C8H6ClF3N2O4 (P-1): theory against experiment

Volume: calculated: r2SCAN+rVV10 10.52 Å³/atom | expt.: 11.54 Å³/atom (293 K, diffraction)